First-principles data

## Rb<sub>2</sub>BaSiSe<sub>4</sub> (I-42m)
SG4 results
remark: without LO-TO splitting
ω<sub>max</sub>(Γ): 401 cm^-1

## UPt (Cmcm), +2.4% biaxial strain in the (001) plane
DFT-PBEsol results
remark: doubtful: a label or description may not fit the structure that was computed; without LO-TO splitting
ω<sub>max</sub>(Γ): 148 cm^-1

## TiWNi<sub>2</sub>Si<sub>2</sub> (P2<sub>1</sub>/m)
PET-OMat-S (machine-learned potential) results
remark: without LO-TO splitting
ω<sub>max</sub>(Γ): 422 cm^-1

## LiTaO<sub>2</sub> (P6<sub>3</sub>/mmc)
SevenNet-0+D3(BJ) (machine-learned potential) results
remark: without LO-TO splitting
ω<sub>max</sub>(Γ): 784 cm^-1

## ZrRuFeAl (F-43m)
DFT-r2SCAN results
remark: without LO-TO splitting
ω<sub>max</sub>(Γ): 302 cm^-1

## Lu<sub>3</sub>C<sub>2</sub> (P-3m1)
PET-MAD-S 1.6 (machine-learned potential) results
remark: without LO-TO splitting
ω<sub>max</sub>(Γ): 496 cm^-1

## low cristobalite (SiO<sub>2</sub>)
DFT-PBEsol results
remark: without LO-TO splitting
ω<sub>max</sub>(Γ): 1185 cm^-1
experiment: highest zone-centre phonon = 1196 cm⁻¹ (powder, infrared spectroscopy)

## GaAl<sub>6</sub>BN<sub>8</sub> (P3m1)
DFT-PBEsol results
remark: without LO-TO splitting
ω<sub>max</sub>(Γ): 1123 cm^-1

## nickeline (NiAs) (P6<sub>3</sub>/mmc), (0001) in-plane biaxial strain of +1.5%
CHGNet 0.3.0 (machine-learned potential) results
remark: without LO-TO splitting
ω<sub>max</sub>(Γ): 201 cm^-1

## CrIr<sub>7</sub> (Fm-3m)
DFT-PBEsol results
remark: without LO-TO splitting
ω<sub>max</sub>(Γ): 217 cm^-1

## CdHf<sub>2</sub>Mo (P4/mmm)
DFT-PBEsol results
remark: without LO-TO splitting
ω<sub>max</sub>(Γ): 197 cm^-1

## Ca6SSe3Te2 (C2/m)
SevenNet-l3i5 (machine-learned potential) results
remark: without LO-TO splitting
ω<sub>max</sub>(Γ): 238 cm^-1

## Ag<sub>5</sub>Zn<sub>3</sub> (P4/mmm)
PET-MAD-S 1.6 (machine-learned potential) results
remark: without LO-TO splitting
ω<sub>max</sub>(Γ): 170 cm^-1

## NaAgO<sub>2</sub> (Cmcm)
SevenNet-l3i5 (machine-learned potential) results
remark: without LO-TO splitting
ω<sub>max</sub>(Γ): 578 cm^-1

## Zn<sub>3</sub>Bi<sub>2</sub>S<sub>2</sub>Cl<sub>8</sub> (C2/m)
SevenNet-l3i5+D3(BJ) (machine-learned potential) results
remark: without LO-TO splitting
ω<sub>max</sub>(Γ): 371 cm^-1

## VCo<sub>4</sub>Si<sub>5</sub> (P3m1)
MACE-MPA-0 (machine-learned potential) results
remark: without LO-TO splitting
ω<sub>max</sub>(Γ): 348 cm^-1

## Mg<sub>2</sub>HgCdSe<sub>4</sub> (P3m1)
MACE-MPA-0 (machine-learned potential) results
remark: without LO-TO splitting
ω<sub>max</sub>(Γ): 293 cm^-1

## SrCd<sub>3</sub>Au<sub>4</sub> (P3m1)
DFT-PBEsol results
remark: without LO-TO splitting
ω<sub>max</sub>(Γ): 153 cm^-1

## Fe<sub>2</sub>Ni<sub>5</sub>Pd<sub>5</sub> (Pmm2), Pmm2 ordered phase, 67% dissimilar pairs
EAM (force field) results
remark: without LO-TO splitting
ω<sub>max</sub>(Γ): 256 cm^-1

## Ag5Cu2 (I4/mmm)
MACE-MPA-0 (machine-learned potential) results
remark: without LO-TO splitting
ω<sub>max</sub>(Γ): 189 cm^-1

## Ti3Co4Ag (P3m1)
EAM (force field) results
remark: without LO-TO splitting
ω<sub>max</sub>(Γ): 308 cm^-1

## LaAg<sub>5</sub> (F-43m)
DFT-HSE06 results
remark: without LO-TO splitting
ω<sub>max</sub>(Γ): 217 cm^-1

## Y2TaN3O (Immm)
DFT-HSE06 results
remark: without LO-TO splitting
ω<sub>max</sub>(Γ): 776 cm^-1

## Ta<sub>2</sub>W<sub>2</sub>Co (I4/mmm)
PET-OMat-S (machine-learned potential) results
remark: not the ground state; without LO-TO splitting
ω<sub>max</sub>(Γ): 202 cm^-1